Calculated properties

r2SCAN meta-GGA run on MgRh2Bi intermetallic (Fm-3m, No. 225) finished: maximum magnetic moment on an individual atom = 0.43 μ_B, magnetisation μ0M = 0.15 T, absolute spin polarisation at the Fermi level = 32 %, energy of the lowest non-ferromagnetic order relative to the ferromagnetic state = 19 meV per magnetic atom
r2SCAN+rVV10 run on K2NbRhP2 (Ibam) finished: formation energy per atom = -0.58 eV atom⁻¹
HSEsol run on RbLuHfO4 (Pbcm) finished: mean atomic volume = 17.8 Å^3/atom
DFT (PBE) run on zircon-type terbium(III) arsenate finished: mean atomic volume = 13.7 Å^3/atom [experimental value: volume 13.24 Å³/atom (diffraction)]
r2SCAN+rVV10 run on potassium nickel iodide (K2NiI6) (P4/mnc, No. 128) finished: magnetic moment per atom = 0.22 Bohr magnetons per atom
r2SCAN+rVV10 run on Zr3Te4S (R-3m, No. 166) finished: formation energy per atom = -1.24 eV atom⁻¹
DD-RSH-CAM with spin-orbit coupling run on KBiGeS4 (P21/c) finished: calculated energy gap = 2.64 eV
r2SCAN+rVV10 run on cesium potassium chloride (Cs2KCl3) (Cmcm, No. 63) finished: crystal density = 3.32 g/cc, energy above the convex hull of competing phases = 39 meV atom⁻¹, E_coh per atom = 3.35 eV atom⁻¹
DFT (PBEsol) run on Co2ZrIn intermetallic (Fm-3m, No. 225) finished: crystal density = 9.09 g/cc, electronic density of states at the Fermi level N(EF) = 0.38 per eV per atom
r2SCAN+U run on zinc cobalt tungsten oxide (ZnCoW2O8) (P2, No. 3) finished: mean atomic volume = 11.1 Å^3/atom
r2SCAN+U run on LiMnVO4 (I212121) finished: formation energy per atom = -2.35 eV atom⁻¹
r2SCAN+U run on lithium chromium oxide (Li3Cr4O8) (R-3m, No. 166) finished: formation energy per atom = -2.31 eV atom⁻¹
r2SCAN+D4 run on HgSiH4 (P2_1/m, No. 11) finished: E_latt = 54.2 kJ mol⁻¹
r2SCANh run on silver tantalate (R-3c, No. 167) finished: formation energy per atom = -2.25 eV atom⁻¹
r2SCAN meta-GGA run on Au2HfCl4F2 (Fmmm) finished: formation energy per atom = -1.81 eV atom⁻¹
r2SCAN meta-GGA run on Li2AuBi intermetallic (P-3m1, No. 164) finished: crystal density = 8.35 g/cc, E_coh per atom = 2.66 eV atom⁻¹, electronic density of states at the Fermi level N(EF) = 0.185 per eV per atom